First-principles data

1. MgHfAgZn (F-43m): r2SCAN volume 17.9 Å³ per atom
2. TaNb2Os3Rh6 (C2/m, no. 12): HSE06 volume 14.4 Å³ per atom
3. In6AlN7 (I-4m2, no. 119): PET-MAD-S 1.6 (machine-learned potential) volume 14.7 Å³ per atom
4. KLiMgSe2 (I-4m2, no. 119): LDA volume 23.2 Å³ per atom
5. 2H-SiC (P63mc, no. 186), biaxial ε_∥ = -1.5%, (11-20) plane: r2SCAN+rVV10 volume 10.0 Å³ per atom [experimental value: unstrained SiC (P63mc): volume = 10.34 Å³/atom (diffraction)]
6. CsLuInF7 (Amm2): SOGGA volume 16.3 Å³ per atom
7. MgInGa4Se8 (F-43m): r2SCAN volume 23.6 Å³ per atom
8. HfZrZn (P63/mmc): r2SCAN volume 19.6 Å³ per atom
9. YTiRu2 (P4/mmm): HSE12s volume 16.6 Å³ per atom
10. Zr2NbTaN4 (Pmm2, no. 25): PBEsol volume 11.1 Å³ per atom
11. A15 V3Sn (Pm-3n): AM05 volume 14.7 Å³ per atom [experimental value: volume = 15.44 Å³/atom (diffraction)]
12. TiNi2Ga (P4/mmm, no. 123): LDA volume 12.2 Å³ per atom [experimental value: TiNi2Ga (Fm-3m): volume = 12.71 Å³/atom (diffraction)]
13. In3Ga2As5 (I-4m2, no. 119): PBEsol volume 25.9 Å³ per atom
14. ScPdCuGe2 (I-4m2, no. 119): r2SCAN volume 16.4 Å³ per atom
15. AlB2 (P6/mmm, no. 191): r2SCAN volume 8.5 Å³ per atom
16. AlSb (F-43m), -1.2% biaxial strain in the (001) plane: r2SCAN volume 29.2 Å³ per atom [experimental value: unstrained AlSb (F-43m): volume = 28.86 Å³/atom (diffraction)]
17. Sc5Ga3N8 (Immm, no. 71): PBEsol volume 10.6 Å³ per atom
18. Rb2CaMgF6 (Fm-3m, no. 225): rev-vdW-DF2 volume 15.8 Å³ per atom
19. Li2Al2Se3Te (C2, no. 5): r2SCAN volume 24.8 Å³ per atom
20. NbReSe2Te2 (P3m1, no. 156): vdW-DF volume 26.9 Å³ per atom
21. MgV2O6 (C2/m, no. 12), biaxial ε_∥ = -1.6%, (010) plane: PET-OMat-S (machine-learned potential) volume 13.5 Å³ per atom [experimental value: unstrained MgV2O6 (C2/m): volume = 11.28 Å³/atom (diffraction)]
22. LuTaN2 (P63/mmc, no. 194): MACE-MPA-0 (machine-learned potential) volume 11.5 Å³ per atom
23. RuRh2Zn (P4/mmm, no. 123): PBEsol volume 13.3 Å³ per atom
24. Cu3Al (I4/mmm, no. 139): LDA volume 11.6 Å³ per atom
25. SrAlInSnO6 (R3, no. 146), biaxial ε_∥ = +1%, (11-20) plane: PBEsol volume 14.6 Å³ per atom
26. Bi3AlSe6 (R3m, no. 160): vdW-DF3-opt2 volume 26.9 Å³ per atom
27. MoAl4 (I4/m): optB88-vdW volume 15.4 Å³ per atom
28. In3Al3P5Bi (P3m1): r2SCAN volume 24.6 Å³ per atom
29. VSnS2Se2 (P-3m1, no. 164), biaxial ε_∥ = +1%, (0001) plane: r2SCAN+D3(BJ) volume 22.1 Å³ per atom
30. LiScI4 (P2/m, no. 10): LDA volume 31.6 Å³ per atom
31. Zr3Ti3Ge2Si (P-62m, no. 189): r2SCAN volume 17.9 Å³ per atom
32. Pb2SnBr6 (R-3m, no. 166), P = 3 GPa: LDA volume 29.0 Å³ per atom